{"compound": "TiGe2O6", "space_group": "C222", "method": "DFT (PBEsol)", "V/N [Å³ per atom]": 18}
{"compound": "palmierite-type V2Sr3O8", "method": "r2SCAN meta-GGA", "V/N [Å³ per atom]": 14, "lab value": "volume 14.10 Å³/atom (diffraction)"}
{"compound": "Ga2HgPo4", "space_group": "I-42m", "method": "PET-MAD-S 1.6 (machine-learned potential)", "V/N [Å³ per atom]": 34}
{"compound": "Sr2As5P", "space_group": "Cm", "method": "r2SCAN meta-GGA", "V/N [Å³ per atom]": 25}
{"compound": "La3Ag2 intermetallic", "space_group": "Fmmm", "method": "r2SCAN meta-GGA", "V/N [Å³ per atom]": 30}
{"compound": "Ag7InSn2 intermetallic", "space_group": "C2/m", "method": "GAM", "V/N [Å³ per atom]": 21}
{"compound": "Zr6Ni2Li3CuAl6", "space_group": "P-6", "method": "DFT (PBEsol)", "V/N [Å³ per atom]": 16}
{"compound": "cadmium mercury telluride CdHg2Te3", "space_group": "Cmc21", "method": "DFT (PBEsol)", "V/N [Å³ per atom]": 35}